{"compound": "perovskite sodium antimonate", "method": "r2SCAN shifted to the HSE06 gap", "n∞": 1.91, "optical dielectric constant": 3.63, "optical constant n at 589 nm": 1.96, "Δn (long-wavelength limit)": 0.002, "birefringence at a wavelength of 589 nm": 0.001, "Abbe's number": 23, "lab value": "NaSbO3 (R-3): refractive index 1.75 (powder, commercial grade, about 95% pure), size of the birefringence 0.21 (at 589 nm, optically negative, rotary compensator)"}
{"compound": "ZnAl2Se4", "space_group": "Fd-3m", "method": "r2SCAN shifted to the HSE06 gap", "n∞": 2.63, "optical dielectric constant": 6.91, "optical constant n at 589 nm": 2.80, "direct absorption onset at α = 1 μm⁻¹ [eV]": 2.61, "calculated onset energy in excess of the band gap Eg [eV]": 0.11, "direct absorption onset at α = 10 μm⁻¹ [eV]": 3.83}